DFT (PBE) predicts that Ir4GeSi3 (Pm) has a density of states N(E) averaged over approximately E_F ± 0.2 eV of 0.449 states/eV per atom.
DFT (PBE) gives Cu6GaBi (P-6m2) (-1% biaxial strain in the (0001) plane) a density of states N(E) averaged over approximately E_F ± 0.2 eV of 0.310 states/eV per atom and an avg. in-plane stress (+ = tension) of -0.755 GPa.
DFT (r2SCAN) gives fluorite-type cobalt disilicide (Fm-3m) (-0.8% biaxial strain in the (001) plane) a density of states N(E) averaged over approximately E_F ± 0.2 eV of 0.319 states/eV per atom and an average electron speed at the Fermi level of 7.975 10⁵ m/s.
DFT (PBEsol) gives Ga (I-43d) a density of states N(E) averaged over approximately E_F ± 0.2 eV of 0.430 states/eV per atom.
DFT (LDA) gives B20 manganese silicide (P213) (+3% biaxial strain in the (111) plane) a density of states N(E) averaged over approximately E_F ± 0.2 eV of 0.891 states/eV per atom, a spin polarisation near the Fermi level of -3.72 % and a highest spin moment of any atom of 1.621 μB. In the lab, unstrained MnSi (P213) shows an ordered moment of 0.4 μB (for Mn, roughly, in the limit of 0 K).
DFT (r2SCAN) predicts that Ga4NPSb2 (R3m) (at 1 GPa) has a density of states N(E) averaged over approximately E_F ± 0.2 eV of 0.117 states/eV per atom.
DFT (PBE) predicts that PbCaCu2Se4 (P4/mmm) has a density of states N(E) averaged over approximately E_F ± 0.2 eV of 0.322 states/eV per atom.
DFT (PBEsol) gives SrTaO2Se (P4/mmm) a density of states N(E) averaged over approximately E_F ± 0.2 eV of 0.309 states/eV per atom.
DFT (PBEsol) predicts that half-Heusler NiCrSb has a density of states N(E) averaged over approximately E_F ± 0.2 eV of 0.645 states/eV per atom, an average electron speed at the Fermi level of 3.384 10⁵ m/s, a spin polarisation near the Fermi level of 93.49 % and a highest spin moment of any atom of 2.733 μB.
DFT (PBE) gives ordered Zr0.5Ti0.5N (P-6m2) (+1.5% biaxial strain in the (0001) plane, other dimensions held) a density of states N(E) averaged over approximately E_F ± 0.2 eV of 0.269 states/eV per atom.
DFT (r2SCAN) gives NaFeNb2O6 (P4/mmm) (at 5 GPa) (remark: doubtful: the cells may be in different spin or electronic states, so their differences needn't come from the stated change) a density of states N(E) averaged over approximately E_F ± 0.2 eV of 0.442 states/eV per atom, a spin polarisation near the Fermi level of -67.74 % and a highest spin moment of any atom of 3.283 μB.
DFT (PBEsol) gives ordered Hf0.8Zr0.2N (I4/m) (-1.6% biaxial strain in the (001) plane) a density of states N(E) averaged over approximately E_F ± 0.2 eV of 0.289 states/eV per atom, an E_strain of 13.88 meV/atom and an avg. in-plane stress (+ = tension) of -12.71 GPa.
DFT (PBEsol) predicts that titanium (Fm-3m) (-0.8% uniaxial strain along [110]) has a density of states N(E) averaged over approximately E_F ± 0.2 eV of 1.649 states/eV per atom, an average electron speed at the Fermi level of 3.560 10⁵ m/s, an E_strain of 0.585 meV/atom and a σ_uniaxial (tensile > 0) of -0.841 GPa.
revPBE gives NbWAsP3 (Cm) (+1.2% biaxial strain in the (001) plane) a density of states N(E) averaged over approximately E_F ± 0.2 eV of 0.436 states/eV per atom.
DFT (PBEsol) predicts that RuNiAl2 (P4/mmm) (+1.5% shear strain between [100] and [001]) has a density of states N(E) averaged over approximately E_F ± 0.2 eV of 0.346 states/eV per atom, an average electron speed at the Fermi level of 5.351 10⁵ m/s, an E_strain of 1.013 meV/atom and a shear stress τ of 1.725 GPa.
SCAN predicts that AgCuSn2 (Pnnm) has a density of states N(E) averaged over approximately E_F ± 0.2 eV of 0.333 states/eV per atom.